Simulation summary

Task: estimate the r²SCAN result for La2MnAs2S (space group Cmcm).
Answer: volume 25.7 Å³ per atom

Q: What does r²SCAN give for monoclinic Pt2ScY (space group P2_1/m)?
A: The energy of formation is -1.33 eV per atom.

Task: estimate the r²SCAN+D4 result for monoclinic Ge5Sb2Te5 (space group Pm).
Answer: density 6.06 g/cm³, energy above competing phases 49 meV/atom and states at Fermi level 0.00 per eV per atom

Q: What does r²SCAN give for orthorhombic SnHg2CuPd4 (space group Cmmm)?
A: The energy of formation is -0.26 eV per atom.

Task: estimate the HSE result for rhombohedral Be2YKF8 (space group R32).
Answer: net moment 0.00 μB per atom

Q: What does HSE give for rhombohedral sodium bismuth titanate (NaBiTi2O6) (space group R3)?
A: The calculated band gap is 3.98 eV.
As measured, Bi0.5Na0.5TiO3 (rhombohedral perovskite, R3c) has a band gap of 3.3 eV.

Task: estimate the GGA-PBE result for trigonal Mn3ReH2 (space group P-3m1) (spin-restricted).
Answer: density 11.51 g/cm³, cohesive energy 4.02 eV/atom and states at Fermi level 0.76 per eV per atom

Task: estimate the r²SCAN result for Zr3Co (space group Cmcm) (no spin).
Answer: volume 19.8 Å³ per atom
As measured, Zr3Co (Cmcm) has a volume of 19.83 Å³/atom (diffraction).

Q: What does r²SCAN+rVV10 give for cubic ScNaRb2Cl6 (space group Fm-3m)?
A: The net moment is 0.00 μB per atom.

Q: What does r²SCAN+rVV10 give for CrO(OH) (space group Pmn21)?
A: The volume is 7.7 Å³ per atom.
Measurements on it find a volume of 7.82 Å³/atom (diffraction).

Q: What does r²SCAN give for monoclinic FeDyGe2 (space group P2_1/m) (remark: 4f moments left out)?
A: The largest atomic moment is 1.75 μB, the magnetisation is 0.00 T, the size of the spin polarisation at Fermi level is 0.0 % and the lead of parallel spins over the best other order is -68 meV per magnetic atom.

Task: estimate the r²SCAN result for Ca5Ru9Si4 (space group R-3m).
Answer: volume 17.0 Å³ per atom